HSE06 run on monoclinic Fe₅O₃F₇ (C2) finished: theoretical band gap = 1.38 eV
HSE06 run on DyWO4Br (P-1) (remark: 4f levels left out) finished: theoretical band gap = 3.70 eV
HSE06 run on triclinic Co₂(SO₄)₃ (P1̄) finished: theoretical band gap = 2.54 eV
HSE06 run on monoclinic Al₂S₂ICl (Cm) finished: theoretical band gap = 2.77 eV
HSE06 run on monoclinic MgZnV₂O₆ (Cm) finished: theoretical band gap = 3.18 eV
HSE06 run on monoclinic Na₂TlPuO₆ (P2₁/c) finished: theoretical band gap = 2.68 eV
r2SCAN run on orthorhombic CaIrZnGa (Cmc2₁) finished: theoretical band gap = 0.00 eV
HSE06 run on P-phase NaNbO₃ (Pbcm) finished: theoretical band gap = 3.87 eV [observed: band gap 3.28 eV (approximate)]
HSE06 run on orthorhombic LiBiNpS₄ (Imma) finished: theoretical band gap = 1.75 eV
GW (G0W0@r²SCAN) run on thiogallate-type CdAl₂Se₄ finished: theoretical band gap = 3.71 eV [observed: optical gap 2.95 eV (assuming a direct transition, at room temperature, by optical transmittance and reflectance, on a single crystal)]
HSE06 run on monoclinic Fr₃K₂H₅ (C2/m) finished: theoretical band gap = 3.07 eV
HSE06 run on monoclinic SrZn₃Sn₂ (C2/m) finished: theoretical band gap = 0.00 eV
HSE06 run on EuI2 (Pbca) finished: theoretical band gap = 3.51 eV
r2SCAN run on tetragonal Cu₄MnS₄ (I4̄2m) finished: theoretical band gap = 0.00 eV
HSE06 run on hexagonal Mg₃RhIn₃Ge₂ (P6̄2m) finished: theoretical band gap = 0.00 eV
r²SCAN+rVV10 run on monoclinic RbAsSe₂ (C2/c) finished: theoretical band gap = 1.90 eV
HSE06 run on Ca2Y3Si3O13 (P63/m) finished: theoretical band gap = 1.47 eV
r2SCAN run on BaSrAuGa (Amm2) finished: theoretical band gap = 0.00 eV
r²SCAN+rVV10 run on monoclinic Ba₆AgSe₂I₃ (C2/m) finished: theoretical band gap = 0.00 eV
HSE06 run on tetragonal Cs₃PdH₅ (P4/mbm) finished: theoretical band gap = 3.17 eV
r2SCAN run on orthorhombic YSc₄Se₅ (Immm) finished: theoretical band gap = 0.00 eV
HSE06 run on K2VO2F3 (Pnma) finished: theoretical band gap = 4.80 eV
r2SCAN run on rhombohedral PdAlO₂ (R3̄m) finished: theoretical band gap = 0.00 eV
r²SCAN+rVV10 run on cubic (NH₄)₂PdBr₆ (Fm3̄m) finished: theoretical band gap = 0.47 eV